formula & space group & system & method & remark & result & measured \\
\hline
ordered Si$_{0.5}$Ge$_{0.5}$ & R-3m, #166 & +1% uniaxial strain parallel to [11-20] & PET-MAD-S 1.6 (machine-learned potential) & without LO-TO splitting & ω$_{max}$(Γ) 486 cm⁻¹ & Si0.5Ge0.5 (diamond-type random alloy, Fd-3m): highest zone-centre phonon 490 cm⁻¹ (film, 300 K, Raman scattering) \\
GaAl3O6 & R-3 & -1% biaxial strain in the (0001) plane & WC & - & calculated minimum direct band gap 4.816 eV & GaAl3O6 (alloy, R-3c): band gap 7.88 eV (film, XPS energy-loss onset) \\
Ge3Si & P3m1 & -1.5% biaxial strain in the (0001) plane & Tersoff (force field) & without LO-TO splitting & ω$_{max}$(Γ) 443 cm⁻¹ & - \\
In$_2$CdLi & F-43m, #216 & - & DFT (PBEsol) & - & cell volume per atom 22.0 Å3/atom & - \\
WSSe & P-6m2, #187 & - & HSE06@PBE & - & calculated band gap 1.30 eV & WSSe (P3m1): optical gap 1.9 eV (film, 1 layer, 0 K, photoluminescence) \\
manganese metagermanate ilmenite & - & - & r2SCAN meta-GGA & - & E$_{form}$ -1.94 eV atom⁻¹ & - \\
L12 Pd$_3$La & - & - & DFT (PBE) & - & cell volume per atom 19.2 Å3/atom & volume 18.85 Å³/atom (diffraction) \\
Ru$_3$PbO$_8$ & C2/m, #12 & - & DFT (PBEsol) & - & lattice constant a 9.018 Å; b lattice parameter 6.451 Å; unit cell dimension c 4.663 Å; density ρ 7.816 g/cm^3; mean NN distance 1.957 Å; conventional unit cell angle β 90.97 degrees & - \\
Ni$_8$CoMn$_3$ & Pmmm, #47 & - & DFT (PBE) & - & magnetic moment 1.16 μ_B/atom & - \\
ordered W$_{0.5}$Mo$_{0.5}$O$_3$ & P4mm, #99 & - & r2SCAN meta-GGA & doubtful: it includes the strain energy of another functional's geometry & E$_{form}$ -2.19 eV atom⁻¹ & - \\
ordered Sn$_{0.25}$Ge$_{0.25}$Si$_{0.5}$O$_2$ & Imm2, #44 & - & r2SCAN+D3(BJ) & doubtful: it includes the strain energy of another functional's geometry & E$_{form}$ -2.36 eV atom⁻¹ & - \\
Fe$_2$LaAlO$_6$ & R3, #146 & - & DFT (PBE) & - & electron band mass 2.32 m_e & - \\
ordered Mg$_{0.25}$Cd$_{0.25}$Zn$_{0.5}$O & Amm2, #38 & under biaxial strain of +2.4% in the (001) plane, other dimensions fixed & DFT (PBE) & - & directional harmonic mean hole mass ⟨1/m$_h$*⟩⁻¹ 0.487 m_e; energy relative to the unstrained structure 11.40 meV per atom; average in-plane stress (tensile positive) 5.336 GPa & - \\
Al$_2$In$_2$N$_3$As & Pm, #6 & - & DFT (PBEsol) & - & lattice constant a 5.613 Å; b lattice parameter 3.531 Å; unit cell dimension c 6.194 Å; density ρ 5.420 g/cm^3; mean NN distance 2.035 Å; conventional unit cell angle β 91.40 degrees & - \\
ZrHfAl$_4$C$_5$ & R3m, #160 & -1% isotropic strain within the (0001) plane & r2SCAN+rVV10 & - & DOS near E$_F$ (about ±0.4 eV) 0.147 states/eV per atom & - \\
Mo$_5$Ta$_3$ & Pmmm, #47 & - & DFT-LDA & - & cell volume per atom 15.8 Å3/atom & - \\
Ti$_2$SrPbO$_6$ & I-42m, #121 & fixed PbSrSn$_2$O$_6$ cell & DFT (PBE) & - & calculated band gap 1.63 eV & Pb0.5Sr0.5TiO3 (alloy): optical gap 3.55 eV (film) \\
trinickel boride & Pnma, #62 & at 12 GPa & DFT-LDA & - & cell volume per atom 8.5 Å3/atom & Ni3B (Pnma) at ambient pressure: volume 9.48 Å³/atom (293 K, diffraction) \\
CoNb$_3$ & Pm-3n, #223 & - & PET-OMat-S (machine-learned potential) & - & aggregate compressional wave velocity V$_P$ 5.865 km/s; polycrystalline shear wave velocity 3.118 km/s; Debye temperature from elastic wave velocities 407.5 K & - \\
PtCuAl4 & I422 & - & MACE-MPA-0 (machine-learned potential) & - & cell volume per atom 15.6 Å3/atom & - \\
ordered Cd$_{0.5}$Zn$_{0.5}$S$_{0.5}$Se$_{0.5}$ & P3m1, #156 & - & GW (G0W0 from PBE) & - & calculated band gap 1.53 eV & Cd0.5Zn0.5S0.5Se0.5 (wurtzite, P63mc): band gap 2.45 eV (film, 300 K, optical transmission) \\
ordered CaW$_{0.5}$Mo$_{0.5}$O$_4$ & C2, #5 & - & PET-MAD-S 1.6+D3(BJ) (machine-learned potential) & without LO-TO splitting & ω$_{max}$(Γ) 885 cm⁻¹ & - \\
B$_2$NP & P3m1, #156 & - & HSE06 hybrid DFT & - & calculated band gap 1.01 eV & - \\
Pb$_2$Mn$_2$Ca & I4/mmm, #139 & collinear AFM, moments changing sign from one (110) plane to the next & WC & doubtful: it includes the strain energy of another functional's geometry & energy difference ΔE with respect to the ferromagnetically initialised state -33.24 meV per Mn atom & - \\
hcp cobalt metal & - & - & DFT (PBEsol) & - & DOS near E$_F$ (about ±0.2 eV) 0.848 states/eV per atom; mean carrier speed at the Fermi energy 3.742 10⁵ m/s; spin polarization near the Fermi level -61.11 %; maximum atom-resolved spin moment 1.564 μ_B & ordered moment 1.71 μB (powder, for Co) \\
PbFCl-type SrFBr & - & [001]–[110] shear strain: +1.8% & DFT-LDA & - & directional harmonic mean hole mass ⟨1/m$_h$*⟩⁻¹ 1.037 m_e; energy relative to the unstrained structure 0.670 meV per atom; shearing stress (τ) 0.591 GPa & - \\
Ge$_2$ZrO$_6$ & Immm, #71 & - & SevenNet-l3i5+D3(BJ) (machine-learned potential) & - & E$_{form}$ -1.82 eV atom⁻¹ & - \\
Cu$_3$NaO$_2$ & R-3m, #166 & - & DFT (PBEsol) & - & single-crystal elastic constant C13 61.90 GPa; single-crystal elastic constant C33 79.97 GPa; single-crystal elastic constant C44 5.89 GPa; Poisson's ratio (Hill) 0.457; aggregate compressional wave velocity V$_P$ 4.202 km/s; polycrystalline shear wave velocity 1.180 km/s & - \\
half-Heusler PtTiGe & F-43m, #216 & +1.6% uniaxial strain parallel to [001] & DFT (PBEsol) & - & min. optical phonon freq. at Γ (imag. as negative) 195.9 cm⁻¹ & - \\
LiAlI4 & I41md & - & PBE0@PBE & - & calculated band gap 2.89 eV & - \\
Co$_3$Ti$_3$GeSi$_2$ & P-62m, #189 & at 12 GPa & DFT-LDA & - & DOS near E$_F$ (about ±0.2 eV) 0.698 states/eV per atom & - \\
ordered In$_{0.75}$Ga$_{0.25}$Te$_{0.5}$Se$_{0.5}$ & P3m1, #156 & - & PET-OMAD-S+D3(BJ) (machine-learned potential) & - & G$_{VRH}$ 16.20 GPa; Young's modulus (Voigt–Reuss–Hill average) 41.89 GPa; single-crystal elastic constant C11 63.81 GPa; single-crystal elastic constant C12 26.21 GPa; single-crystal elastic constant C13 19.13 GPa; single-crystal elastic constant C33 50.44 GPa & - \\